| Crystal | Symmetry | Method | Result | experiment |
|---|---|---|---|---|
| antifluorite Li2Se | Fm-3m | GW (G0W0@PBE) | theoretical band gap 4.40 eV | - |
| AlB2-type VB₂ | - | r²SCAN | mean atomic volume 7.8 Å³/atom | volume 7.93 Å³/atom (295 K, diffraction) |